Computed values

When bulk HfSi2 (Cmcm) is measured, the band gap is 0 eV (metallic, no gap). At the DFT-PBEsol level, the (001) facet of C49 hafnium disilicide (Cmcm, orthorhombic) (9.1 Å film) shows a computed electronic band gap of 0.00 eV.
At the PBE+D3(BJ) level, a free-standing 2D crystal of Hf1 Se1 Te1 (P3m1, trigonal) (2 layers) shows an energy of cleavage of 0.48 J/m^2.
Experiment gives InSb (F-43m) a bulk modulus of 48.1 GPa (single crystal, 0 K, ultrasonic pulses). According to DFT-PBE, zinc-blende indium(III) antimonide (F-43m, cubic) has a bulk modulus of 37 GPa.
Experimentally, undoped Cs1 S4 Sb2 (P-1) has an optical gap of 2.05 eV (at an unstated temperature). According to PBE0, a neutral sulfur vacancy defect (VS) (site 4 of 4) in Cs1 S4 Sb2 (P-1, triclinic) (28-atom cell) has a computed widest DOS gap near the Fermi level EF of 2.709 eV and a computed energy gap between occupied and unoccupied states of 2.709 eV.
According to PBE+D3(BJ), a neutral gold vacancy defect (VAu) in Au1 Li2 P1 (P-3m1, trigonal) (under +1.2% of biaxial strain in the (0001) plane (on the ordered crystal's own axes), 72-atom cell) has an average DOS within approximately ±0.4 eV of the Fermi level of 0.080 states/eV per atom.
Experiment gives NbNO (P21/c) a = 4.97, b = 5.033, c = 5.193 Å (298 K, X-ray diffraction, on the paper's own axes). At the DFT-PBEsol level, β-NbNO shows a unit-cell parameter a of 4.952 Å, a b lattice parameter of 5.018 Å, a unit cell dimension c of 5.167 Å and a lattice angle β of the conventional cell of 99.94 °.
According to revPBE, the (11-20) facet of Cd1 Mn1 Te2 (P-3m1, trigonal) (8.3 Å film) has an ionisation energy of 4.88 eV.
At the LAK level, Ag3BiSe3 (R3c) shows a CBM effective mass of 0.48 mₑ.
At the DFT-r2SCAN level, germanium on the aluminum site (GeAl) (site 7 of 7) in ordered In0.25Al1.75NP (Cm, monoclinic) (7.14% Ge) shows a computed widest DOS gap near the Fermi level EF of 0.801 eV and a computed energy gap between occupied and unoccupied states of 0.000 eV.
According to TPSS, silicon on the antimony site (SiSb) (site 2 of 2) in Bi1 Pt1 Sb1 (R3, rhombohedral) (1 in 8) has an average DOS within approximately ±0.4 eV of the Fermi level of 0.310 states/eV per atom.
At the optB88-vdW level, body-centered cubic molybdenum shows an average DOS within approximately ±0.4 eV of the Fermi level of 0.649 states/eV per atom.
At the DFT-r2SCAN level, the (0001) facet of ilmenite-type magnesium metagermanate (18.6 Å film) shows an ionisation energy of 5.84 eV.